ZrReS2Te2 (P-6m2) was studied in PBE+D3(BJ), where its volume per atom equals 22.1 Å³/atom.
Within MACE-MPA-0+D3(BJ) (machine-learned potential), hexagonal CdSe (+3% strain along [11-20], no Poisson relaxation) is found to have a minimum optical phonon frequency ω_min at the Γ point (imaginary modes negative) of 32.47 cm^-1.
Ba2SnO4 (I4/mmm) was studied in CHGNet 0.3.0 (machine-learned potential), where its B_0 equals 91 GPa.
Within DFT (PBEsol), ScAlN2 (C2/m) (+4.5% shear, axes [010] and [100]) is found to have a hole effective mass (harmonic mean over directions) of 0.415 m_e, an E_strain of 8.551 meV atom⁻¹ and a shear stress component of 6.192 GPa.
In4AlBAs6 (C222) was studied in PET-OMAD-S (machine-learned potential), where its B_0 equals 64 GPa.
GeTe (Cmcm) was studied in DFT-LDA, where its calculated minimum direct energy gap equals 0.630 eV.
HfSeTe (P3m1) (uniaxially strained by +2% along [11-20]) was studied in optB88-vdW, where its D(E) averaged from about 0.2 eV below to about 0.2 eV above E_F equals 0.183 states/eV per atom.
Within DFT (PBEsol), a 2D slab of BSb is found to have a CBM depth below vacuum of 4.25 eV.
TiZrO4 (P4/nbm) was studied in DFT (PBE) (remark: doubtful), where its hole effective mass (harmonic mean over directions) equals 2.901 m_e.
LaLuF6 (P2/m) was studied in PET-MAD-S 1.6 (machine-learned potential), where its B_0 equals 74 GPa.
ScGaSi2O7 (C2) was studied in DFT (PBEsol), where its hole effective mass (harmonic mean over directions) equals 2.101 m_e.
Within HSE06@PBE, Cs2TlBiBr6 (Fm-3m) (-1.6% biaxial strain in the (001) plane) is found to have a calculated bandgap energy of 2.02 eV.
MnFePtCo (P4mm) was studied in DFT-LDA, where its magnetic moment per atom equals 2.15 μ_B/atom.
Within DFT (PBE), Pb2ZrTiO6 (Pmm2) (remark: doubtful) is found to have a conduction-band effective mass of 0.33 m_e.
Within DFT (PBE), cubic SrHfO3 (Pm-3m) is found to have a B_0 of 163 GPa.
Within Stillinger-Weber (force field), Hg4ZnSe5 (R3m) (remark: without LO-TO splitting) is found to have a maximum zone-center phonon frequency (no LO-TO splitting) of 309 cm^-1.
When SiC (F-43m) is measured, the electron mass is 0.32 m_e (3C, conductivity). 3C-SiC was studied in DFT (PBEsol) (remark: doubtful: the result may have an error that comes from the set-up or the analysis), where its conduction-band effective mass equals 0.29 m_e.
Within DFT (PBEsol), tetragonal WO3 (P4/nmm) (remark: doubtful) is found to have a mean NN distance of 1.822 Å.
Si3Ge3N8 (Pm) (+2.4% biaxial strain parallel to (001), zero out-of-plane strain) was studied in DFT (PBE) (remark: doubtful), where its E_strain equals 18.66 meV atom⁻¹.
Experimentally, Pt (Fm-3m) at ambient pressure has a volume of 15.08 Å³/atom (diffraction). Pt (Fm-3m) (5 GPa) was studied in PET-OMAD-S (machine-learned potential), where its volume per atom equals 14.7 Å³/atom.
Within MS2, Na2PdI6 (I4/mmm) (remark: doubtful: it includes the strain energy of another functional's geometry) is found to have a formation energy per atom of -0.71 eV/atom.
Measurements on Ge (Fd-3m) at ambient pressure find a shear modulus of 54.8 GPa, a Young's modulus of 128 GPa, a C11 of 129.2 GPa (single crystal, 273 K, high purity), a C44 of 67.1 GPa (single crystal, 298 K) and a Poisson's ratio of 0.28. Measurements on Ge (cubic, Fd-3m) at ambient pressure find a C12 of 48 GPa (single crystal, 298 K). Within DFT (PBE), α-Ge (3 GPa) is found to have a G_VRH of 47.80 GPa, an isotropic Young's modulus in the Voigt–Reuss–Hill (VRH) scheme of 117.5 GPa, a single-crystal elastic constant C11 of 118.4 GPa, a single-crystal elastic constant C12 of 49.24 GPa, a single-crystal elastic constant C44 of 59.37 GPa and a Poisson's ratio (Hill) of 0.229.
In the lab, Co (Fm-3m) shows a bulk modulus of 182 GPa (300 K). Co (Fm-3m) was studied in DFT (PBEsol), where its B_0 equals 248 GPa.
Within PBEsol+D3, a 2D slab of GaSe (both in-plane lattice constants changed by +2.25%) is found to have an E_strain of 8.195 meV atom⁻¹ and an average in-plane stress (tensile positive) of 1.971 N/m.